Computed values

Task: estimate the PBE result for the (100) surface of NbW in Cmmm (8.0 Å film) (remark: doubtful: it includes the strain energy of another functional's geometry).
Answer: specific surface energy 3.22 J m⁻²

As measured, Pd (Fm-3m) has a volume of 14.75 Å³/atom (diffraction).
Q: What does PET-OMAD-S (machine-learned potential) give for hcp palladium in P6_3/mmc?
A: The average volume per atom is 14.6 Å3/atom.

Q: What does PBEsol give for the Bi1 O6 Sb1 Sr1(11-20) surface in P312 (10.9 Å thick)?
A: The valence band maximum below the vacuum level is 7.06 eV.

When Cu2O (Pn-3m) is measured, the volume is 12.97 Å³/atom (diffraction).
Q: What does PBE give for cuprite copper(I) oxide?
A: The average volume per atom is 13.5 Å3/atom.